First-principles data

formula & space group & method & remark & result & measured \\
\hline
rhombohedral SnZrPb$_2$O$_6$ & R3, No. 146 & HSE06 & - & shear modulus (Hill average) 69.32 GPa; Young's modulus (Hill average) 170.9 GPa; energy of mixing from PbSnO3 and PbZrO3 in the R3c structure -15.75 meV/atom; Poisson's ratio (Hill average) 0.233; longitudinal speed of sound in a polycrystal 4.835 km/s; transverse speed of sound in a polycrystal 2.853 km/s & - \\
cubic InNiCoHf & F$\bar{4}$3m, No. 216 & r2SCAN & doubtful & shear modulus (Hill average) 84.45 GPa; Young's modulus (Hill average) 214.2 GPa; elastic constant C11 231.5 GPa; elastic constant C12 114.9 GPa; elastic constant C44 108.3 GPa; Poisson's ratio (Hill average) 0.268 & - \\
orthorhombic Y$_2$SrO$_4$ & Cmcm, No. 63 & PBEsol & - & shear modulus (Hill average) 61.88 GPa; Young's modulus (Hill average) 159.8 GPa; Poisson's ratio (Hill average) 0.292; longitudinal speed of sound in a polycrystal 6.267 km/s; transverse speed of sound in a polycrystal 3.399 km/s; elastic Debye temperature 462.1 K & Y2SrO4 (CaFe2O4 type, orthorhombic, Pnma): Young's modulus = 162 GPa (ceramic, 298 K, about 99% dense, ultrasonic pulse-echo); Y2SrO4 (Pnma): shear modulus = 64 GPa (polycrystal, 99% dense, ultrasonic pulse-echo), longitudinal speed of sound = 6.175 km/s (polycrystal, 99% dense, ultrasonic pulse-echo), transverse speed of sound = 3.479 km/s (polycrystal, 99% dense, ultrasonic pulse-echo), Debye temperature = 471 K (polycrystal, from elastic constants, from room-temperature sound velocities, ultrasonic pulse-echo) \\
hexagonal Sr$_6$SiSn$_2$ & P$\bar{6}$2m, No. 189 & PET-MAD-S 1.6 (machine-learned potential) & - & shear modulus (Hill average) 16.89 GPa; Young's modulus (Hill average) 42.62 GPa; elastic constant C11 47.47 GPa; elastic constant C12 20.45 GPa; elastic constant C13 21.21 GPa; elastic constant C33 47.30 GPa & - \\
cubic HgLiK$_2$F$_6$ & Fm$\bar{3}$m, No. 225 & SevenNet-0 (machine-learned potential) & - & shear modulus (Hill average) 15.00 GPa; Young's modulus (Hill average) 39.61 GPa; elastic constant C11 57.16 GPa; elastic constant C12 26.44 GPa; elastic constant C44 14.77 GPa; highest zone-centre vibration of the computed cell 390.5 cm⁻¹ & - \\
triclinic Nb$_2$CuO$_6$ & P$\bar{1}$, No. 2 & MACE-MPA-0 (machine-learned potential) & not the ground state & shear modulus (Hill average) 45.56 GPa; Young's modulus (Hill average) 117.7 GPa; Poisson's ratio (Hill average) 0.291; longitudinal speed of sound in a polycrystal 5.625 km/s; transverse speed of sound in a polycrystal 3.054 km/s; elastic Debye temperature 431.0 K & - \\
CdInSbSe & R3m & PBEsol & - & shear modulus (Hill average) 17.85 GPa; Young's modulus (Hill average) 47.34 GPa; elastic constant C11 73.81 GPa; elastic constant C12 33.23 GPa; elastic constant C13 28.81 GPa; elastic constant C33 78.47 GPa & - \\
InAsP2Se6 & P21 & MACE-MPA-0 (machine-learned potential) & doubtful: it relaxed to a cell whose proportions differ from the given one's by over 8% & shear modulus (Hill average) 3.74 GPa; Young's modulus (Hill average) 9.56 GPa; highest zone-centre vibration of the computed cell 455.6 cm⁻¹; Poisson's ratio (Hill average) 0.277; longitudinal speed of sound in a polycrystal 1.742 km/s; transverse speed of sound in a polycrystal 0.967 km/s & - \\
tetragonal NiRuHfSi$_2$ & I$\bar{4}$m2, No. 119 & MACE-MPA-0 (machine-learned potential) & - & shear modulus (Hill average) 74.87 GPa; Young's modulus (Hill average) 198.9 GPa; elastic constant C11 262.1 GPa; elastic constant C12 136.5 GPa; elastic constant C13 159.3 GPa; elastic constant C33 315.9 GPa & - \\
trigonal Mg$_6$Ca$_3$Sb$_2$PAs$_3$ & P31m, No. 157 & PET-OMAD-S+D3(BJ) (machine-learned potential) & - & shear modulus (Hill average) 36.05 GPa; Young's modulus (Hill average) 88.03 GPa; highest zone-centre vibration of the computed cell 327.8 cm⁻¹; energy of mixing from CaMg2PAs and CaMg2SbAs in the P3m1 structure 3.037 meV/atom; Poisson's ratio (Hill average) 0.221; longitudinal speed of sound in a polycrystal 5.233 km/s & - \\
La2Ni2O5 & P42/m & PET-MAD-S 1.6 (machine-learned potential) & - & shear modulus (Hill average) 55.83 GPa; Young's modulus (Hill average) 147.1 GPa; elastic constant C11 196.7 GPa; elastic constant C12 100.1 GPa; elastic constant C13 84.34 GPa; elastic constant C33 289.5 GPa & - \\
Cd3ZnSSe3 & Amm2 & Stillinger-Weber (force field) & - & shear modulus (Hill average) 33.44 GPa; Young's modulus (Hill average) 84.72 GPa; Poisson's ratio (Hill average) 0.267; longitudinal speed of sound in a polycrystal 4.392 km/s; transverse speed of sound in a polycrystal 2.478 km/s; elastic Debye temperature 278.5 K & - \\
orthorhombic Zn$_3$NiCo$_2$Ir$_3$Y$_6$ & Imm2, No. 44 & PET-OMat-S (machine-learned potential) & - & shear modulus (Hill average) 33.27 GPa; Young's modulus (Hill average) 89.89 GPa; highest zone-centre vibration of the computed cell 199.1 cm⁻¹; energy of mixing from Y2IrCoZn and Y2IrNiZn in the Imm2 structure -0.926 meV/atom; Poisson's ratio (Hill average) 0.351; longitudinal speed of sound in a polycrystal 4.140 km/s & - \\
Ni4PdAg3 & Fmmm & MACE-MPA-0 (machine-learned potential) & - & shear modulus (Hill average) 52.63 GPa; Young's modulus (Hill average) 138.5 GPa; highest zone-centre vibration of the computed cell 218.2 cm⁻¹; energy of mixing from Pd5Ag3 and Ni5Ag3 in the Fmmm structure 18.20 meV/atom; Poisson's ratio (Hill average) 0.316; longitudinal speed of sound in a polycrystal 4.470 km/s & - \\
hexagonal CuCaAs & P$\bar{6}$2m, No. 189 & PBEsol & - & shear modulus (Hill average) 46.19 GPa; Young's modulus (Hill average) 115.2 GPa; elastic constant C11 121.6 GPa; elastic constant C12 45.06 GPa; elastic constant C13 50.96 GPa; elastic constant C33 150.2 GPa & - \\
orthorhombic AgCo$_2$Nb$_4$ & Cmmm, No. 65 & PET-OMat-S (machine-learned potential) & - & shear modulus (Hill average) 77.13 GPa; Young's modulus (Hill average) 201.6 GPa; highest zone-centre vibration of the computed cell 350.8 cm⁻¹; energy of mixing from Nb4Co3 and Nb4Ag3 in the P6/mmm structure 49.66 meV/atom; Poisson's ratio (Hill average) 0.306; longitudinal speed of sound in a polycrystal 5.548 km/s & - \\
rhombohedral Sn$_2$Ca & R$\bar{3}$m, No. 166 & SevenNet-0 (machine-learned potential) & - & shear modulus (Hill average) 9.63 GPa; Young's modulus (Hill average) 26.01 GPa; elastic constant C11 38.74 GPa; elastic constant C12 20.88 GPa; elastic constant C13 23.09 GPa; elastic constant C33 53.68 GPa & - \\
monoclinic W$_3$Ta$_2$Si$_{10}$ & C2/m, No. 12 & PET-OMat-S (machine-learned potential) & - & shear modulus (Hill average) 148.6 GPa; Young's modulus (Hill average) 357.2 GPa; Poisson's ratio (Hill average) 0.202; longitudinal speed of sound in a polycrystal 6.512 km/s; transverse speed of sound in a polycrystal 3.980 km/s; elastic Debye temperature 541.7 K & - \\
rhombohedral GdBaO$_2$ & R$\bar{3}$m, No. 166 & SevenNet-l3i5 (machine-learned potential) & - & shear modulus (Hill average) 42.34 GPa; Young's modulus (Hill average) 108.8 GPa; elastic constant C11 157.4 GPa; elastic constant C12 56.75 GPa; elastic constant C13 52.52 GPa; elastic constant C33 125.9 GPa & - \\
Ti6VFe2Pt3N3 & C2/m & MACE-MPA-0 (machine-learned potential) & - & shear modulus (Hill average) 83.69 GPa; Young's modulus (Hill average) 220.6 GPa; highest zone-centre vibration of the computed cell 621.7 cm⁻¹; energy of mixing from Ti2VPtN and Ti2FePtN in the P4/mmm structure 7.567 meV/atom; Poisson's ratio (Hill average) 0.318; longitudinal speed of sound in a polycrystal 5.792 km/s & - \\
orthorhombic CoIr$_2$Sc$_3$ & Cmmm, No. 65 & PET-OMat-S (machine-learned potential) & - & shear modulus (Hill average) 70.24 GPa; Young's modulus (Hill average) 181.5 GPa; Poisson's ratio (Hill average) 0.292; longitudinal speed of sound in a polycrystal 4.946 km/s; transverse speed of sound in a polycrystal 2.680 km/s; elastic Debye temperature 350.7 K & - \\
cubic RhTiAs & F$\bar{4}$3m, No. 216 & r2SCAN & - & shear modulus (Hill average) 61.03 GPa; Young's modulus (Hill average) 163.6 GPa; elastic constant C11 229.2 GPa; elastic constant C12 142.1 GPa; elastic constant C44 76.53 GPa; Poisson's ratio (Hill average) 0.341 & - \\
tetragonal Zn$_2$NiCo$_{11}$Ru$_2$ & I4/mmm, No. 139 & MACE-MPA-0 (machine-learned potential) & - & shear modulus (Hill average) 86.53 GPa; Young's modulus (Hill average) 223.9 GPa; highest zone-centre vibration of the computed cell 236.4 cm⁻¹; energy of mixing from RuNi6Zn and RuCo6Zn in the P4/mmm structure 6.574 meV/atom; Poisson's ratio (Hill average) 0.293; longitudinal speed of sound in a polycrystal 5.670 km/s & - \\
TaNb3C2N2 & P-6m2 & PET-OMat-S (machine-learned potential) & - & shear modulus (Hill average) 148.6 GPa; Young's modulus (Hill average) 382.6 GPa; elastic constant C11 519.5 GPa; elastic constant C12 190.2 GPa; elastic constant C13 185.8 GPa; elastic constant C33 538.8 GPa & - \\